Calculated properties

[revTPSS] titanium monosulfide [P-6m2, No. 187]: mean carrier speed at the Fermi energy = 2.399 10⁵ m/s
[DFT-PBEsol] tantalum nitride [P63/mmc, No. 194] (remark: doubtful): mean carrier speed at the Fermi energy = 4.794 10⁵ m/s
[r2SCAN+SOC] Hf-Cu-Al compound Hf2CuAl [Fm-3m, No. 225]: mean carrier speed at the Fermi energy = 2.948 10⁵ m/s
[DFT-PBEsol] NbC [P63/mmc], on the lattice of NbN (remark: doubtful): mean carrier speed at the Fermi energy = 4.437 10⁵ m/s
[DFT-PBEsol] hcp hafnium (remark: doubtful): mean carrier speed at the Fermi energy = 3.534 10⁵ m/s
[WC] silver, external pressure of 6 GPa: mean carrier speed at the Fermi energy = 14.33 10⁵ m/s
[DFT-PBE] niccolite (nickel arsenide) (remark: doubtful): mean carrier speed at the Fermi energy = 5.432 10⁵ m/s
[DFT (LDA)] L12 TiPd3 [Pm-3m]: mean carrier speed at the Fermi energy = 2.594 10⁵ m/s
[DFT-PBE] Al-Sn compound Al2Sn [Fm-3m, No. 225], same cell size and shape as Mg2Sn: mean carrier speed at the Fermi energy = 7.853 10⁵ m/s
[DFT-PBEsol] hcp Re [P63/mmc], -1.5% biaxial strain in the (10-10) plane (remark: doubtful): mean carrier speed at the Fermi energy = 4.978 10⁵ m/s
[DFT-PBEsol] cubic rhenium trioxide [Pm-3m, No. 221], -0.75% uniaxial deformation along [110]: mean carrier speed at the Fermi energy = 8.748 10⁵ m/s, Drude plasma energy ħω_p averaged over directions = 5.850 eV, ⟨ρλ⟩ (orientational average) = 12.86 10⁻¹⁶ Ω m², strain-induced change in total energy = 0.517 meV per atom, tension-positive uniaxial stress = -1.746 GPa; vs experiment: ReO3 (Pm-3m): plasma energy 5.5 eV (by Drude analysis of optical data, on a bulk sample)
[WC] D022 TaGa3, same cell size and shape as TaAl3 (remark: doubtful): mean carrier speed at the Fermi energy = 3.617 10⁵ m/s